First-principles data

r2SCANh gives palmierite-type Ba3V2O8 a formation enthalpy of -3.16 eV atom⁻¹.
HSE06+D3 predicts that the potassium bismuth sulfide KBiS2 (I4_1/amd) has a formation enthalpy of -0.81 eV atom⁻¹.
DFT (r2SCAN) gives LuIrSn intermetallic (F-43m) a formation enthalpy of -0.77 eV atom⁻¹.
r2SCAN+U gives the magnesium vanadium tungsten oxide Mg2VWO6 (P1) a formation enthalpy of -2.59 eV atom⁻¹.
r2SCAN+rVV10 predicts that the thallium mercury telluride Tl2HgTe4 (I-42d) (non-spin-polarized) has a formation enthalpy of -0.14 eV atom⁻¹.
In experiments on NaCl (Fm-3m), the formation enthalpy is -411.2 kJ/mol (298 K, Kubaschewski thermochemical tables). DFT (r2SCAN) predicts that the sodium chloride NaCl (Pm-3m) has a formation enthalpy of -1.72 eV atom⁻¹.
DFT (r2SCAN) predicts that Ba2CoAs2 (C2/m) has a formation enthalpy of -0.93 eV atom⁻¹.
HSEsol predicts that the lithium barium magnesium antimonide Li3BaMg2Sb3 (P-4m2) has a formation enthalpy of -0.80 eV atom⁻¹.
DFT (r2SCAN) predicts that the calcium mercury oxide Ca4HgO5 (C2) has a formation enthalpy of -2.67 eV atom⁻¹.
As measured, LiBO2 (P21/c) has a formation enthalpy of -1032.2 kJ/mol (298.15 K). DFT (r2SCAN) predicts that LiBO2 (Pmc2_1) has a formation enthalpy of -2.49 eV atom⁻¹.
r2SCAN+U predicts that the lanthanum bismuth iron oxide LaBi3Fe4O12 (Pm) has a formation enthalpy of -1.83 eV atom⁻¹.
DFT (r2SCAN) predicts that vacancy-ordered double perovskite Cs2TeBr6 (Fm-3m) has a formation enthalpy of -1.25 eV atom⁻¹.
DFT (r2SCAN) gives the manganese iron cobalt silicide Mn4Fe4Co7Si5 (R3m) a formation enthalpy of -0.39 eV atom⁻¹.
DFT (r2SCAN) gives Ag5Zn2Fe3O10 (C2/m) a formation enthalpy of -1.02 eV atom⁻¹.
DFT-PBE gives Y2(CN2)3 (C2/m) a formation enthalpy of -0.77 eV atom⁻¹.
r2SCAN+U+rVV10 predicts that Rb2CoI4 (P21/m) has a formation enthalpy of -1.13 eV atom⁻¹.
DFT (r2SCAN) gives the ytterbium copper oxide YbCu2O2 (I4_1/amd) a formation enthalpy of -1.50 eV atom⁻¹.
DFT (r2SCAN) predicts that the manganese rhodium phosphide MnRhP (P-62m) has a formation enthalpy of -0.74 eV atom⁻¹.
DFT (r2SCAN) predicts that the potassium sodium silicide K7NaSi8 (Pa-3) has a formation enthalpy of -0.14 eV atom⁻¹.
DFT (r2SCAN) predicts that the tantalum osmium beryllium silicide Ta3Os3BeSi2 (P-62m) has a formation enthalpy of -0.52 eV atom⁻¹.
DFT (r2SCAN) predicts that the sodium vanadium oxide NaV2O4 (P2/m) has a formation enthalpy of -2.51 eV atom⁻¹.
In the lab, WO3 (P21/c) shows a formation enthalpy of -200 kcal/mol. r2SCAN+rVV10 predicts that tetragonal WO3 (P4/nmm) has a formation enthalpy of -2.31 eV atom⁻¹.
DFT (r2SCAN) gives TlMnFeSe3 (C2221) a formation enthalpy of -0.59 eV atom⁻¹.
DFT (r2SCAN) predicts that the sodium mercury fluoride NaHg2F7 (P1) has a formation enthalpy of -1.61 eV atom⁻¹.